Calculated properties

Within HSE06, Ag6 Al1 Zr1 [P4/mmm, No. 123] is found to have a heat of formation of 0.0 eV atom⁻¹.
cubic ScPb2TaO6 was studied in LDA (remark: doubtful: it includes the strain energy of another functional's geometry), where its heat of formation equals -2.7 eV atom⁻¹.
Within PBEsol, Lu2TaN3O [Immm] is found to have a lowest ω_opt(Γ) (< 0 if imaginary) of -352.1 cm^-1.
Cu2 H4 Rb1 Tl1 [F-43m, No. 216] was studied in r2SCAN-L, where its computed VBM–CBM gap equals 1.6 eV.
C10H8BrN3O2 [P21/m] (+1% biaxial strain in the (001) plane) was studied in TPSSh, where its computed minimum direct band gap equals 3.200 eV.
Within r2SCAN, Co4 Cu1 Ta1 [F-43m, No. 216] (+1.5% biaxial strain in the (001) plane) (remark: doubtful) is found to have a magnetic moment per atom of 0.9 μ_B/atom.
L12 Pt3Sn [Pm-3m] (+1% uniaxial strain along [111]) was studied in vdW-DF-cx, where its density of states N(E) averaged over approximately EF ± 0.2 eV equals 0.310 states/eV per atom, its mean Fermi speed equals 2.982 10⁵ m/s, its energy relative to the unstrained structure equals 1.082 meV atom⁻¹ and its σ (uniaxial, tension positive) equals 2.112 GPa.
Within HSE06, Bi1 Fr1 K1 Na1 [P-3m1, No. 164] is found to have a single-crystal elastic constant C33 of 8.05 GPa, a single-crystal elastic constant C44 of 6.76 GPa, a Poisson's ratio (Voigt–Reuss–Hill average) of 0.220, a longitudinal sound speed in the polycrystalline material of 1.983 km/s, a transverse acoustic velocity vT in polycrystalline form of 1.189 km/s and a Debye characteristic temperature from elastic data of 109.3 K.
Within PET-OMat-S (machine-learned potential), Sr2Mg2ZnHg3Si4 [Cm] (remark: without LO-TO splitting) is found to have an ω_max(Γ) of 288 cm^-1.
Ge2 Lu2 Zn1 [Immm, No. 71] was studied in PBEsol, where its lowest ω_opt(Γ) (< 0 if imaginary) equals 73.20 cm^-1.
Within PBEsol, As2 Pt1 Rb4 [R-3m, No. 166] is found to have an atomic volume of 39 Å^3/atom.
Bi1 Lu1 O2 [R-3m, No. 166] was studied in OFR2, where its density of states N(E) averaged over approximately EF ± 0.2 eV equals 0.125 states/eV per atom.
Cd3 Mg1 Se6 Zn2 [Cm, No. 8] was studied in sX-LDA, where its computed minimum direct band gap equals 1.698 eV.
VMnGa [I4mm] was studied in RPA@PBEsol (remark: doubtful: it includes the strain energy of another functional's geometry), where its heat of formation equals -0.2 eV atom⁻¹.
Ru1 Ti3 Zn2 [P4/mmm, No. 123] (+3% uniaxial strain along [001]) was studied in r2SCAN, where its strain averaged over the two transverse directions equals -0.962 %.
Within r2SCAN, NiPbH6 [R-3m] is found to have a length of lattice vector a of 4.617 Å, a c of 11.86 Å, a crystal density of 6.188 g/cm3 and a mean NN distance of 1.626 Å.
In experiments on YTaO4 (P2/c), the optical gap is 5.1 eV (at an unstated temperature, from absorption and luminescence, on a powder). M'-YTaO4 [P2/c, No. 13] was studied in sX-LDA, where its computed VBM–CBM gap equals 5.4 eV.
Within MACE-MPA-0 (machine-learned potential), Fe2 In4 Lu1 Y1 [Amm2, No. 38] is found to have a lowest ω_opt(Γ) (< 0 if imaginary) of 57.20 cm^-1.
Within PBEsol, As1 C2 Hf4 Mg1 [P-6m2, No. 187] (+1.6% uniaxial strain along [0001], other dimensions held) is found to have a density of states N(E) averaged over approximately EF ± 0.2 eV of 0.619 states/eV per atom, an energy relative to the unstrained structure of 2.515 meV atom⁻¹ and a σ (uniaxial, tension positive) of 3.211 GPa.
Co1 Cu1 Pd1 Pt1 [F-43m, No. 216] was studied in PBEsol, where its length of lattice vector a equals 5.932 Å, its crystal density equals 13.49 g/cm3 and its mean NN distance equals 2.569 Å.
Within r2SCAN+rVV10, S2 V1 [R-3m, No. 166] is found to have a density of states N(E) averaged over approximately EF ± 0.4 eV of 0.590 states/eV per atom.
Mn4Fe2PtNi3 [P4mm] was studied in MACE-MPA-0 (machine-learned potential), where its atomic volume equals 12 Å^3/atom.
Ag2 Ge1 Ni1 Se4 [Pmn21, No. 31] was studied in HSE06 (remark: doubtful: it relaxed to a cell whose proportions differ from the given one's by over 8%), where its computed minimum direct band gap equals 0.764 eV.
Al1 Ga4 In1 O12 Sc2 [C2, No. 5] (+2% uniaxial strain along [100]) was studied in PBEsol, where its energy relative to the unstrained structure equals 2.011 meV atom⁻¹ and its σ (uniaxial, tension positive) equals 3.164 GPa.
As measured, Cs2SnCl6 (Fm-3m) has an optical gap of 4.89 eV (powder, diffuse reflectance). Within WC, vacancy-ordered double perovskite Cs2SnCl6 [Fm-3m] is found to have a computed VBM–CBM gap of 2.2 eV.
Within HSE06, Ga5SiTe4 [I4/m] is found to have a heat of formation of -0.1 eV atom⁻¹.
Within PBEsol, Mg4 S7 Se1 Zn4 [P3m1, No. 156] (-3% biaxial strain in the (10-10) plane) is found to have an atomic volume of 21 Å^3/atom.
Measurements on Hf1 Te5 (Cmcm) find a = 3.974, b = 14.492, c = 13.73 Å (diffraction, on the paper's own axes). Measurements on unstrained Hf1 Te5 (Cmcm) find a density of 6.806 g/cm³ (298 K, pycnometry). Within r2SCAN+D3(BJ), Hf1 Te5 [Cmcm, No. 63] (+3% uniaxial strain along [001]) is found to have a length of lattice vector a of 3.952 Å, a c of 14.07 Å, a crystal density of 6.636 g/cm3, a mean NN distance of 2.882 Å, a smallest first-neighbour distance of tellurium of 2.755 Å and a longest Te–neighbour distance in the first coordination sphere of 3.689 Å.
Co1 Ni2 Pt1 Ru2 [P4mm, No. 99] (on the lattice of Fe2CoPtNi2) was studied in LDA, where its density of states N(E) averaged over approximately EF ± 0.2 eV equals 1.188 states/eV per atom, its spin polarisation in the vicinity of the Fermi level equals -8.06 %, its highest spin moment of any atom equals 0.558 μB, its MAE (positive for easy axis) equals 0.009 meV atom⁻¹, its E_MCA/V (easy axis positive) equals 0.126 MJ/m³ and its element-resolved orbital moment for the most magnetic element equals 0.019 μB.
Ag6 Cd1 In1 [P4/mmm, No. 123] was studied in LDA, where its heat of formation equals -0.1 eV atom⁻¹.
Within PBEsol, Co3 Hg1 Zn2 Zr3 [Amm2, No. 38] is found to have an atomic volume of 15 Å^3/atom.
Within HSE06, Cl7 F1 Ge2 Ti1 [Cm, No. 8] (remark: doubtful: it includes the strain energy of another functional's geometry) is found to have a heat of formation of -1.3 eV atom⁻¹.